DFT-PBE run on lepidocrocite (FeO(OH)) [Cmc21] finished: volume = 9.4 Å³ per atom; vs observed: volume = 9.32 Å³/atom (diffraction)
DFT-PBE run on ThO2 [P4/nmm] finished: volume = 14.1 Å³ per atom; vs observed: ThO2 (Fm-3m): volume = 14.57 Å³/atom (diffraction)